Computed values

Rb₂HSeI (P2₁/m, No. 11) / r²SCAN / lowest optical phonon at the zone centre (negative if imaginary): 27.28 cm⁻¹ / mean electronic relative permittivity: 2.738 / long-wavelength refractive index (mean over directions): 1.655
GdRhH6 (R-3m) / HSE06 / lowest optical phonon at the zone centre (negative if imaginary): 69.71 cm⁻¹
Sc₂H₂O₂SeS (Pm, No. 6) / r²SCAN / lowest optical phonon at the zone centre (negative if imaginary): 81.63 cm⁻¹ / mean electronic relative permittivity: 4.815 / long-wavelength refractive index (mean over directions): 2.194
GeSi3 (I-42d), +1.5% uniaxial strain along [100] / HSE06 / lowest optical phonon at the zone centre (negative if imaginary): 123.0 cm⁻¹
BaPb₃O₄ (I4mm, No. 107), uniaxial strain ε = +1.5% along [100] / GGA-PBEsol / lowest optical phonon at the zone centre (negative if imaginary): 58.17 cm⁻¹ / mean electronic relative permittivity: 6.323 / long-wavelength refractive index (mean over directions): 2.514
ordered Cd₀.₇₅Zn₀.₂₅Pt (I4/mmm, No. 139) / HSE06 / lowest optical phonon at the zone centre (negative if imaginary): 69.98 cm⁻¹
RhNi₂Ag₃ (P4/mmm, No. 123), at the lattice parameters of RhNi₂Zn₃ / r²SCAN / lowest optical phonon at the zone centre (negative if imaginary): 127.6 cm⁻¹
BiInSb₂S₆ (Cm, No. 8), under an applied pressure of 8 GPa / r2SCAN+D3(BJ) / lowest optical phonon at the zone centre (negative if imaginary): 60.23 cm⁻¹
calcium pyrotantalate (C2/m, No. 12) / GGA-PBEsol / lowest optical phonon at the zone centre (negative if imaginary): 67.57 cm⁻¹ / mean electronic relative permittivity: 3.433 / long-wavelength refractive index (mean over directions): 1.853
Al₄NP₃ (Amm2, No. 38) / GGA-PBEsol / lowest optical phonon at the zone centre (negative if imaginary): 91.50 cm⁻¹
ordered Sn₀.₁₂₅Ge₀.₇₅Si₀.₁₂₅ (P3m1, No. 156) / GGA-PBEsol / lowest optical phonon at the zone centre (negative if imaginary): 41.57 cm⁻¹ / mean lattice thermal conductivity at 300 K: 23.37 W/(m K) / lattice thermal conductivity across the c axis at 300 K: 26.91 W/(m K) / lattice thermal conductivity along the c axis at 300 K: 16.29 W/(m K) / mean lattice thermal conductivity at 300 K with a single isotope of each element: 25.81 W/(m K)
Zr₅Hg (P4/mmm, No. 123) / r²SCAN / lowest optical phonon at the zone centre (negative if imaginary): 55.49 cm⁻¹
Si₅C (P3m1, No. 156), at the lattice parameters of Ge₅C / r²SCAN / lowest optical phonon at the zone centre (negative if imaginary): 120.4 cm⁻¹
Nb₂Pd₃ (Immm, No. 71), +3% [010] uniaxial strain, lateral dimensions fixed / GGA-PBEsol / lowest optical phonon at the zone centre (negative if imaginary): 80.31 cm⁻¹
Na2MgHfTe4 (P2/m) / PET-OMAD-S (machine-learned potential) / lowest optical phonon at the zone centre (negative if imaginary): 36.62 cm⁻¹
delafossite CuAlO2 (R-3m) / SevenNet-0 (machine-learned potential) / lowest optical phonon at the zone centre (negative if imaginary): 138.8 cm⁻¹
Cu₂TeF₆ (P3̄1m, No. 162) / r²SCAN / lowest optical phonon at the zone centre (negative if imaginary): -168.1 cm⁻¹
CsNaZn₂P₂ (P3̄m1, No. 164) / GGA-PBEsol / lowest optical phonon at the zone centre (negative if imaginary): 53.58 cm⁻¹
Nb₅TiCN₅ (P3m1, No. 156) / GGA-PBEsol / lowest optical phonon at the zone centre (negative if imaginary): 82.42 cm⁻¹ / resistivity from phonons at 300 K (in the basal plane): 17.89 μΩ cm / resistivity from phonons at 300 K (along c): 123.1 μΩ cm / electron-phonon coupling constant λ: 0.263 / electrons' mean free path at 300 K: 7.735 nm
scheelite-type CaMoO4 (I41/a), +1% biaxial strain in the (110) plane / r²SCAN / lowest optical phonon at the zone centre (negative if imaginary): 111.4 cm⁻¹
w-boron nitride (P6₃mc, No. 186), (112̄0) biaxial strain, ε = -0.5% / GGA-PBEsol / lowest optical phonon at the zone centre (negative if imaginary): 468.3 cm⁻¹ / mean lattice thermal conductivity at 300 K: 746.0 W/(m K) / lattice thermal conductivity across the c axis at 300 K: 763.8 W/(m K) / lattice thermal conductivity along the c axis at 300 K: 710.4 W/(m K) / mean lattice thermal conductivity at 300 K with a single isotope of each element: 1381 W/(m K) [measured: unstrained BN (F-43m): thermal conductivity 760 W/(m K) (300 K); unstrained BN (P63/mmc): thermal conductivity 420 W/(m K) (in the basal plane, 295 K, time-domain thermoreflectance), thermal conductivity 4.8 W/(m K) (along c, 295 K, time-domain thermoreflectance)]
Sr₄SeS₂Te (Pmmm, No. 47) / r²SCAN / lowest optical phonon at the zone centre (negative if imaginary): 56.59 cm⁻¹
Ba2Zn2OSe2F2 (I4/mmm) / SevenNet-l3i5 (machine-learned potential) / lowest optical phonon at the zone centre (negative if imaginary): -37.26 cm⁻¹
RbAlPH (P6₃mc, No. 186) / optPBE-vdW / lowest optical phonon at the zone centre (negative if imaginary): 62.09 cm⁻¹
Nb₃C₂ (R3m, No. 160) / PET-OMAD-S (machine-learned potential) / lowest optical phonon at the zone centre (negative if imaginary): 102.4 cm⁻¹
Cs₂RbCl₃ (P3̄m1, No. 164) / GGA-PBEsol / lowest optical phonon at the zone centre (negative if imaginary): 42.40 cm⁻¹
MgCdGe₂As₄ (I4̄, No. 82), uniaxial strain ε = +2% along [100] / GGA-PBEsol / lowest optical phonon at the zone centre (negative if imaginary): 50.01 cm⁻¹
NiAs-type titanium(II) sulfide, (101̄0) biaxial strain, ε = -1.6% / LDA / lowest optical phonon at the zone centre (negative if imaginary): 269.2 cm⁻¹
Cu2InGaTe4 (I-42m), +1.5% biaxial strain in the (001) plane / GGA-PBEsol / lowest optical phonon at the zone centre (negative if imaginary): 48.77 cm⁻¹
orthorhombic nickel germanide, uniaxial strain ε = +2% along [001] / r²SCAN / lowest optical phonon at the zone centre (negative if imaginary): 104.2 cm⁻¹
CsAg₂RhF₆ (R3̄, No. 148) / r²SCAN / lowest optical phonon at the zone centre (negative if imaginary): 41.02 cm⁻¹ / mean electronic relative permittivity: 2.908 / long-wavelength refractive index (mean over directions): 1.705 / birefringence (extraordinary less ordinary index): -0.021
MoPt2-type VPt2 (Immm), -1% biaxial strain in the (001) plane / PET-MAD-S 1.6 (machine-learned potential) / lowest optical phonon at the zone centre (negative if imaginary): 100.8 cm⁻¹